DFT results

## BiGaCsH(11-20) in P3m1, thickness t = 6.8 Å
HSE06 results
theoretical E_gap: 1.66 eV

## Mo3Nb in Fm-3m
HSE12s results
theoretical E_gap: 0.00 eV

## Sc3MnNi2 in P4/mmm
HSE06 results
theoretical E_gap: 0.00 eV

## BaAu2P4 in Fddd, (100) surface, 4.9 Å film
r2SCAN results
theoretical E_gap: 0.42 eV

## PdNbTe2 in P2_1/c, 2D slab, layer count 2
HISS results
theoretical E_gap: 0.00 eV

## Ti2ScN2(010) in Immm, thickness t = 8.2 Å
HSE06 results
theoretical E_gap: 0.00 eV

## GeO in Pca21, sheet, 2 layers
HSE06 results
theoretical E_gap: 3.22 eV

## Ga2GeBi(110) in I-42d, thickness t = 8.5 Å
r2SCAN results
theoretical E_gap: 0.00 eV

## ZrTiCrN3(110) in I4mm, thickness t = 6.5 Å
r²SCAN+rVV10 results
theoretical E_gap: 0.00 eV

## Bi2Te2Se in P2_1/m
HSE06 results
theoretical E_gap: 0.78 eV
expt.: Bi2Te2Se (R-3m): band gap = 0.3 eV (n-type)

## Y2IrIn in P4/mmm, (110) surface, 9.7 Å film
HSE06 results
theoretical E_gap: 0.00 eV

## Al5Ni, (110)-oriented film, thickness ≈ 8 Å, Cu substituted for the outermost Al
HSE06 results
theoretical E_gap: 0.00 eV

## WSTe in Imm2
HISS results
theoretical E_gap: 1.25 eV

## antimony(III) telluride in P-3m1
HSE12s results
theoretical E_gap: 0.55 eV
expt.: Sb2Te3 (layered quintuple-layer structure, R-3m): band gap = 0.2 eV (scanning tunneling spectroscopy)

## GaNiV(11-20) in P-6m2, thickness t = 6.1 Å
HSE03 results
theoretical E_gap: 0.00 eV

## CdPb5S6(10-10) in P-3m1, thickness t = 3.6 Å
HISS+SOC results
theoretical E_gap: 1.59 eV